DFT results

La₂HoO₄Cl in P4/mmm by SevenNet-0 (machine-learned potential) => volume per atom 19 A^3/atom
Pd₃IrY₂ in R3̄m, at a pressure of 4 GPa by HSE06 => volume per atom 18 A^3/atom
Ti2AlC MAX phase in P63/mmc, -1% uniaxial strain along [1-100] by MS-PBEl => volume per atom 14 A^3/atom
beryllium diphosphide in P2₁/c, at a pressure of 2.5 GPa by HSE06 => volume per atom 16 A^3/atom
Hf2MoPb in P4/mmm by LDA => volume per atom 19 A^3/atom
CH₃N₃O₂Se in P1̄, at a pressure of 2 GPa by r²SCAN+D3(BJ) => volume per atom 11 A^3/atom
AgMg₃Ca₄Sr₄ in P1, at a pressure of 1 GPa by r²SCAN (remark: doubtful: the cells may differ in a second way, such as a distortion that only some of them made, so their differences needn't come from the stated change) => volume per atom 37 A^3/atom
Bi₂Ge₂Se₇ in C2/m by LDA (remark: doubtful: it relaxed to a cell whose proportions differ from the given one's by over 8%) => volume per atom 29 A^3/atom
Pt2Si in I4/mmm, +3.6% biaxial strain in the (100) plane by PET-OMat-S (machine-learned potential) => volume per atom 16 A^3/atom; vs measured: unstrained Pt2Si (I4/mmm): volume = 15.49 Å³/atom (diffraction)
GaCo₂YCa in Imm2 by TM => volume per atom 18 A^3/atom
PbBaNCl in Pmm2, at a pressure of 4.5 GPa by HSE06 => volume per atom 25 A^3/atom
YCa₃Te₄ in Cmmm by PBEsol => volume per atom 30 A^3/atom
ordered Ga₀.₂Al₀.₈P₀.₄As₀.₆ in I4̄m2 by PBEsol => volume per atom 22 A^3/atom
Sc₂PSe in Pmmn by HSE06 => volume per atom 19 A^3/atom
SnTiSe in P4/nmm by PBEsol => volume per atom 20 A^3/atom
ZnFe₆Ge in P4/mmm by MACE-MPA-0 (machine-learned potential) => volume per atom 12 A^3/atom